compound  space group  case  theory  remark  volume [Å³/atom]  experiment
trigonal Ca2Au2AsSb  P3m1  -  PET-MAD-S 1.6 (machine-learned potential)  -  24.0  -
orthorhombic TiTa3 intermetallic  Immm  8 GPa  GGA-PBEsol  -  16.6  -
ZrPt2S2Se4  P3m1  -  SCAN+rVV10  -  21.6  -
2H-MoTe2  P63/mmc  -1% uniaxial strain along [0001]  rev-vdW-DF2  -  25.3  unstrained MoTe2 (P63/mmc): volume = 24.96 Å³/atom (diffraction)
monoclinic calcium zinc oxide (CaZn4O5)  C2/m  -  MACE-MPA-0 (machine-learned potential)  -  11.0  -
cubic TiRh2Zn intermetallic  Fm-3m  -  rev-vdW-DF2  -  13.8  -
monoclinic CaCdH2O2F2  Pm  -  GGA-PBEsol  -  11.6  -
Er2Ni2Sn  Immm  -  GGA-PBEsol  not the ground state  19.1  -